In2Ni3Se2 (R-3m), compare: mixture; RPBE; volume V from the Hammer–Hansen–Nørskov functional (RPBE) 18.38 A^3/atom; RPBE enthalpy of formation ΔH_f at 0 K -0.266 eV atom⁻¹; maximum local magnetic moment (RPBE) 0.00 μB
NiTiAs (Pnma), compare: elements; RPBE; volume V from the Hammer–Hansen–Nørskov functional (RPBE) 14.23 A^3/atom; RPBE enthalpy of formation ΔH_f at 0 K -0.714 eV atom⁻¹
V5Ge3 (I4/mcm), compare: elements; RPBE; volume V from the Hammer–Hansen–Nørskov functional (RPBE) 14.19 A^3/atom; RPBE enthalpy of formation ΔH_f at 0 K -0.348 eV atom⁻¹; maximum local magnetic moment (RPBE) 0.00 μB [lab value: formation enthalpy -331.8 kJ/mol (tetragonal, 298 K); V5Ge3 (P63/mcm): volume 14.23 Å³/atom (diffraction)]
K5Te3 (I4/m), compare: mixture; RPBE; volume V from the Hammer–Hansen–Nørskov functional (RPBE) 42.16 A^3/atom; RPBE enthalpy of formation ΔH_f at 0 K -0.957 eV atom⁻¹ [lab value: volume 38.71 Å³/atom (diffraction)]
IrZr4 (I4/m), compare: mixture; RPBE; volume V from the Hammer–Hansen–Nørskov functional (RPBE) 21.31 A^3/atom; RPBE enthalpy of formation ΔH_f at 0 K -0.374 eV atom⁻¹
Cu5Ca (P6/mmm), compare: elements; RPBE; volume V from the Hammer–Hansen–Nørskov functional (RPBE) 15.96 A^3/atom; RPBE enthalpy of formation ΔH_f at 0 K -0.131 eV atom⁻¹
Al2CS (I-42d), compare: mixture; RPBE; volume V from the Hammer–Hansen–Nørskov functional (RPBE) 15.80 A^3/atom; RPBE enthalpy of formation ΔH_f at 0 K -0.515 eV atom⁻¹
Ag2CaGe2 (I4/mmm), compare: mixture; RPBE; volume V from the Hammer–Hansen–Nørskov functional (RPBE) 21.78 A^3/atom; RPBE enthalpy of formation ΔH_f at 0 K -0.281 eV atom⁻¹ [lab value: volume 20.49 Å³/atom (diffraction)]
Mg3PtAg2 (P-3m1), compare: mixture; RPBE; volume V from the Hammer–Hansen–Nørskov functional (RPBE) 18.19 A^3/atom; RPBE enthalpy of formation ΔH_f at 0 K -0.449 eV atom⁻¹
YCoGa (Pnma), compare: mixture; RPBE; volume V from the Hammer–Hansen–Nørskov functional (RPBE) 18.38 A^3/atom; RPBE enthalpy of formation ΔH_f at 0 K -0.459 eV atom⁻¹; maximum local magnetic moment (RPBE) 0.00 μB
Zr2HfC3 (P-3m1), compare: mixture; RPBE; volume V from the Hammer–Hansen–Nørskov functional (RPBE) 13.10 A^3/atom; RPBE enthalpy of formation ΔH_f at 0 K -0.836 eV atom⁻¹
In2Au (Fm-3m), compare: elements; RPBE; volume V from the Hammer–Hansen–Nørskov functional (RPBE) 25.97 A^3/atom; RPBE enthalpy of formation ΔH_f at 0 K -0.239 eV atom⁻¹ [lab value: volume 22.91 Å³/atom (diffraction), formation enthalpy -18 kcal/mol, or -0.26 eV/atom (298.15 K)]
NiYC (P42/mmc), compare: mixture; RPBE; volume V from the Hammer–Hansen–Nørskov functional (RPBE) 15.63 A^3/atom; RPBE enthalpy of formation ΔH_f at 0 K -0.388 eV atom⁻¹
AuNb (Cmme), compare: elements; RPBE; volume V from the Hammer–Hansen–Nørskov functional (RPBE) 18.32 A^3/atom; RPBE enthalpy of formation ΔH_f at 0 K -0.116 eV atom⁻¹